Ga2TeSe in P3m1, sheet, 1 layer by LDA (remark: doubtful) → valence band maximum below the vacuum level 5.55 eV
Zn₃SSe₂ (100) in Cmc2₁, orthorhombic, 5.9 Å thick by r²SCAN → valence band maximum below the vacuum level 6.35 eV
ThIrGa in P31m, trigonal, neutral Th vacancy (V_Th), 27 atoms per supercell, pure elements as reference by PBEsol → E_form 4.42 eV
VMnCrAlO6 in R3 by PBE → net magnetic moment μ 0.90 μB per atom
Sb₄Se₃Te₃ in Cm, monoclinic by HSE06@PBE → computed minimum direct band gap 0.224 eV
Nb₂W₂S₄Te₃Se, two-dimensional (2D) nanosheet by PBEsol → average nearest-neighbor distance 2.501 Å, vertical distance between the top and bottom atoms 3.425 Å, lattice parameter a 6.756 Å, unit-cell parameter b 11.72 Å, avg. distance from Se to its 3 NNs 2.557 Å, avg. distance from Te to its 3 NNs 2.758 Å
FePtPd2Ni2 in C2 by MACE-MPA-0 (machine-learned potential) (remark: without LO-TO splitting) → maximum zone-center phonon frequency (no LO-TO splitting) 241 cm^-1
RbMgBO3 in P63/mmc, Zn substituting for B, 1 in 6 by TPSS → total magnetization of the cell 0.926 μ_B, largest local spin magnetic moment μ_spin 0.138 μ_B
TaSnSe₄ in P-3m1, trigonal, Zr incorporated on the Ta sublattice (Zr_Ta), on 1 of 4 sublattice sites by PBE+D3(BJ) → DOS within ~0.4 eV of EF 0.286 states/eV per atom
rhombohedral Bi in R-3m, (11-20) surface, 11.4 Å film by PBEsol (remark: doubtful) → DOS within ~0.2 eV of EF 0.124 states/eV per atom
Mg₃ZnS₄ (110) in P4/mmm, tetragonal, 5.1 Å thick by RPBE → valence band maximum below the vacuum level 5.30 eV
RbAu5 in P6/mmm by r²SCAN → computed energy band gap 0.00 eV
In₃AlSb₂P₂ in Pmm2, orthorhombic by WC (remark: doubtful: it includes the strain energy of another functional's geometry) → ΔEf -0.14 eV atom⁻¹
SnGe (10-10) in P-3m1, trigonal, d_slab = 7.6 Å, hydrogen termination by PBE (remark: doubtful) → DOS within ~0.2 eV of EF 0.049 states/eV per atom
Si2AsP in Cm, sheet, 2 layers by PBE+D3(BJ) (remark: doubtful) → valence band maximum below the vacuum level 5.21 eV
MgZn₂O₃ in P3m1, trigonal by PBEsol → computed largest gap near EF 1.242 eV, computed E_LUMO − E_HOMO 1.242 eV [observed: MgZn2O3 (alloy, P63mc): band gap = 3.99 eV (film, optical transmission)]